| Crystal | Space group | Functional | Remark | Computed bandgap energy [eV] | lab value |
|---|---|---|---|---|---|
| monoclinic LiYO<sub>2</sub> | - | r2SCAN0 | - | 6.91 | - |
| CaSc2O4 | Pnma | r2SCAN0 | - | 6.39 | - |
| Ni<sub>7</sub>Al | Fm-3m | DFT (r2SCAN) | - | 0.00 | - |
| orthorhombic lanthanum tantalate | - | DFT (r2SCAN) | - | 3.86 | - |
| MgCd<sub>2</sub>O<sub>3</sub> | Cmc2<sub>1</sub> | DFT (r2SCAN) | - | 1.30 | - |
| Tl<sub>8</sub>S<sub>3</sub>Cl<sub>2</sub> | C2/m | hybrid DFT (HSE06) | - | 1.12 | - |
| hexagonal zirconium monophosphide | P6<sub>3</sub>/mmc | DFT (r2SCAN) | - | 0.00 | - |
| ScSb<sub>3</sub>Te<sub>6</sub> | R-3m | hybrid DFT (HSE06) | - | 0.98 | - |
| Cd<sub>2</sub>SeS | P-4m2 | hybrid DFT (HSE06) | - | 1.71 | - |
| Ag<sub>2</sub>BeGeO<sub>4</sub> | I-4 | hybrid DFT (HSE06) | - | 2.21 | - |
| Mg2GeSiN4 | Pc | hybrid DFT (HSE06) | - | 4.93 | - |
| Au<sub>2</sub>S (aurous sulfide) | Pn-3m | DFT (r2SCAN) | - | 2.43 | - |
| Cs2HfO3 | Cmcm | G0W0 with spin-orbit coupling | - | 6.18 | - |
| SrAgO<sub>2</sub> | C2/m | hybrid DFT (HSE06) | - | 1.90 | - |
| Y<sub>3</sub>Cu<sub>3</sub>Sb<sub>4</sub> | I-43d | r2SCAN0 | - | 1.27 | - |
| RbSbTeO<sub>6</sub> | Imma | hybrid DFT (HSE06) | - | 2.81 | - |
| Ca<sub>4</sub>Bi<sub>2</sub>O<sub>9</sub> | P-3c1 | hybrid DFT (HSE06) | - | 3.14 | - |
| Ba2CdTeO6 | R-3 | hybrid DFT (HSE06) | - | 2.92 | Ba2CdTeO6 (I4/m): band gap = 3.3 eV (powder, diffuse reflectance) |
| Cd2TeSe | P-4m2 | hybrid DFT (HSE06) | - | 1.35 | - |
| Er2Sn2O7 | Fd-3m | hybrid DFT (HSE06) | 4f levels left out | 4.51 | - |
| fresnoite (Ba<sub>2</sub>TiSi<sub>2</sub>O<sub>8</sub>) | - | r2SCAN+U | - | 4.56 | - |
| Sr<sub>3</sub>Y<sub>4</sub>O<sub>9</sub> | R32 | an optimally tuned hybrid with spin-orbit coupling | - | 5.83 | - |
| GaRuO<sub>4</sub> | Cmmm | DFT (r2SCAN) | - | 0.00 | - |
| Mg<sub>6</sub>VO<sub>8</sub> | Fm-3m | DFT (r2SCAN) | - | 0.69 | - |
| ZnAlAsS | Pmn2<sub>1</sub> | DFT (r2SCAN) | - | 2.17 | - |
| Ho<sub>2</sub>O<sub>2</sub>(CN<sub>2</sub>) | P-3m1 | hybrid DFT (HSE06) | 4f levels left out | 5.23 | - |
| Sr<sub>2</sub>GeO<sub>4</sub> (strontium orthogermanate) | P2<sub>1</sub>/c | DFT (r2SCAN) | - | 4.44 | - |
| MgZn7Se8 | F-43m | DD-r2SCANH with spin-orbit coupling | - | 2.81 | - |
| NaInSe2 | I-42d | r2SCAN+rVV10 | - | 1.89 | - |
| Mg<sub>2</sub>CdS<sub>3</sub> | Fdd2 | DFT (r2SCAN) | - | 3.08 | - |
| AgIn3Sb2Te2 | P-4m2 | r2SCANh | - | 0.53 | - |
| K<sub>2</sub>VS<sub>2</sub>F | P-3m1 | hybrid DFT (HSE06) | - | 1.66 | - |